rhombohedral Y2O3 in No. 167, La_Y, 1 out of 12 by HSE06@PBE => theoretical largest energy gap near the Fermi level 5.938 eV, theoretical highest occupied to lowest unoccupied eigenvalue gap 5.938 eV [measured: undoped Y2O3 (cubic, Ia-3): band gap = 5.6 eV]
orthorhombic ordered Hf0.6Zr0.4N in No. 71 by r2SCAN => unit-cell edge length a 3.207 Å, length of lattice vector b 4.541 Å, cell parameter along the c axis 16.09 Å, ρ_calc 11.17 g/cm³, mean nearest-neighbour distance 2.256 Å, separation of the closest pair of atoms 2.238 Å
ZrSe2, free-standing 2D crystal by HSE06 => electron affinity 4.95 eV
SnSiO4 in I41md by MACE-MPA-0+D3(BJ) (machine-learned potential) => enthalpy of formation -2.29 eV per atom
trigonal HgZnSeTe in No. 156 by Stillinger-Weber (force field) => bulk modulus K 53 GPa
monoclinic IrPt2PdSi4 in No. 6 by SCAN (remark: doubtful: it includes the strain energy of another functional's geometry) => enthalpy of formation -0.77 eV per atom
AlSb in F-43m, (110) surface, 4.4 Å film by PBE => electron affinity 3.70 eV [measured: electron affinity = 3.6 eV (single crystal, (110) face, 300 K)]
CuAl5 in P2/m, (001) surface, 6.7 Å film by PW91 (remark: doubtful: it includes the strain energy of another functional's geometry) => surface energy σ 0.75 J/m^2
rhombohedral ordered Ga0.5Al0.5P in No. 160, neutral Ga_i, 28-atom supercell by PBE => maximum host-atom displacement 0.289 Å
orthorhombic LaScO3 in Pnma, (100) surface, 11.5 Å film by PBEsol => surface energy σ 1.15 J/m^2
zinc-blende InP in F-43m by r2SCAN => unit-cell edge length a 5.907 Å [measured: a = 5.86 Å (zinc blende, powder XRD)]
bulk Janus 3R-MoSSe by r2SCAN => direction-averaged hole mass m_h (harmonic mean) 0.734 m_0
kyanite (Al2SiO5) in P-1, neutral Si vacancy (site 1 of 2), 32-atom cell by PBEsol => mean radial displacement of the defect's first coordination shell (positive outward) 0.162 Å, maximum host-atom displacement 0.234 Å
monoclinic Ga2Al2AsSb3 in No. 6 by PBEsol => unit-cell edge length a 6.985 Å, length of lattice vector b 4.247 Å, cell parameter along the c axis 7.344 Å, ρ_calc 4.829 g/cm³, mean nearest-neighbour distance 2.556 Å, conventional-cell β 90.04 degrees
Ga2CO in P3m1, (11-20) surface, 6.6 Å film by PW91 => E_vac − E_F 5.03 eV
alpha-PtO2 in No. 164, free-standing 2D crystal, 1-layer by vdW-DF-C09 => cleaving energy 0.64 J/m^2
hexagonal InTe in No. 194, free-standing 2D crystal, thickness of 3 layers by PBE+D3(BJ) => mean nearest-neighbour distance 2.825 Å, thickness t measured between outermost atomic centres 23.14 Å, mean layer spacing 8.771 Å
trigonal ordered In0.5Al0.5N in No. 156, neutral V_Al, 36-atom supercell by optB88-vdW (remark: doubtful: the moment doesn't fit the electron count, so bands are partly filled on this k-mesh) => theoretical largest energy gap near the Fermi level 0.614 eV, theoretical highest occupied to lowest unoccupied eigenvalue gap 0.000 eV [measured: In0.5Al0.5N (alloy, wurtzite, P63mc): optical gap = 2.56 eV (film, sputtered on sapphire, degenerate n-type 10^20-10^21 cm-3, Burstein-Moss shifted)]
tetragonal Na2TaNbO6 in No. 83 by PBE => volume per atom 12.2 Å³/atom
monoclinic Y3Sc2In3N8 in No. 6, Zr_Sc (site 2 of 2), 1 out of 4 by PBEsol (remark: doubtful) => M_tot per cell 0.001 Bohr magnetons, largest atomic spin magnetic moment 0.000 Bohr magnetons
monoclinic Mg5Cd in No. 12 by PBE => unit-cell edge length a 5.484 Å, length of lattice vector b 9.509 Å, cell parameter along the c axis 10.26 Å
cubic YSn3, neutral Sn_i, 32-atom supercell by r2SCAN => average DOS within approximately ±0.4 eV of the Fermi level 0.490 states/eV per atom
trigonal K3Mg2CdF9 in No. 164 by r2SCAN => volume per atom 13.8 Å³/atom
(11-20)-oriented rhombohedral PtNiTe2 surface in No. 160, thickness t = 5.8 Å by PBEsol => surface energy σ 0.63 J/m^2